First-principles data

As measured, Tl3SbS3 (R3m) has an electron mass of 0.12 m_e (10 K, from exciton line shapes in wavelength-modulated reflection) and a hole mass of 0.196 m_e (light holes, 10 K, from exciton line shapes in wavelength-modulated reflection). Calculations on Tl3SbS3 in R3m with r2SCAN yield an electron DOS mass of 1.94 mₑ, an electron effective mass in the lightest direction of 0.46 mₑ, a maximum directional electron effective mass of 0.67 mₑ, an energy separation to the next conduction band at the CBM of 0.70 eV, a DOS effective mass md* for holes of 1.94 mₑ and a hole effective mass in the lightest direction of 0.63 mₑ.